Computed values

Task: estimate the r2SCAN0 result for ZnLaNO (P4/nmm).
Answer: calculated direct band gap 3.565 eV

In the lab, In2O3 (Ia-3) shows a band gap of 2.9 eV (bixbyite, direct).
Q: What does r²SCAN give for cubic indium oxide?
A: The calculated direct band gap is 1.627 eV.

Measurements on unstrained CsBr (Pm-3m) find a band gap of 7.18 eV.
Task: estimate the GW (G0W0 from LDA) result for rock-salt CsBr (Fm-3m) (-4.5% biaxial strain in the (001) plane).
Answer: calculated direct band gap 6.614 eV

Measurements on AlGa2N3 (alloy, P63mc) find a band gap of 4.09 eV (film, photoluminescence peak).
Task: estimate the PBE0@PBE result for AlGa2N3 (Imm2) (+1% biaxial strain in the (001) plane).
Answer: calculated direct band gap 4.356 eV

Experimentally, Zn0.8Mg0.2O (alloy, Fm-3m) has a smallest direct gap of 4.73 eV (film, abstract says band gap).
Task: estimate the WC result for Zn4MgO5 (I-4m2) ((110) in-plane biaxial strain of +3%, no out-of-plane cell relaxation).
Answer: calculated direct band gap 0.986 eV

Task: estimate the DFT-LDA result for Ti2LaLiO6 (I-42m).
Answer: calculated direct band gap 2.095 eV

Task: estimate the HSE06@PBE result for ZnTlY3P4 (P-43m) (under 2 GPa).
Answer: calculated direct band gap 2.184 eV

In the lab, GaSb (F-43m) shows a band gap of 0.7 eV (cubic, 300 K).
Task: estimate the r²SCAN result for zinc-blende GaSb (F-43m).
Answer: calculated direct band gap 0.527 eV

Q: What does optB88-vdW give for Mg2SrSb2 (P-3m1)?
A: The calculated direct band gap is 1.369 eV.

As measured, unstrained BeTe (zinc blende, F-43m) has a smallest direct gap of 4.1 eV (300 K, optical reflection).
Q: What does GGA-PBEsol give for wurtzite beryllium telluride (uniaxial [11-20] strain of +1.5%, laterally clamped)?
A: The calculated direct band gap is 2.600 eV.

Q: What does DFT-LDA give for SnCo2CdO6 (R3)?
A: The calculated direct band gap is 0.706 eV.

Experimentally, CdGeP2 (I-42d) has a band gap of 1.8 eV.
Task: estimate the mBJ result for cadmium germanium phosphide chalcopyrite.
Answer: calculated direct band gap 1.687 eV

Task: estimate the HSE result for SbFeO3 (R3c).
Answer: calculated direct band gap 3.114 eV and maximum site-projected spin moment 4.117 μB

Task: estimate the HSE06@PBE result for PtBrCl (Cc) ((010) in-plane biaxial strain of +1.5%, no out-of-plane cell relaxation).
Answer: calculated direct band gap 2.544 eV

Q: What does DFT-LDA give for a two-dimensional structure of GaInSe2 (+0.8% uniaxial strain along the shortest lattice vector)?
A: The calculated direct band gap is 1.773 eV.

Measurements on MgGeN2 (Pna21) find a band gap of 4.28 eV (film, optical transmittance).
Task: estimate the HSE06@PBE result for magnesium germanium nitride (MgGeN2) (P3m1) (ε_[0001] = -1.5%, uniaxial).
Answer: calculated direct band gap 1.495 eV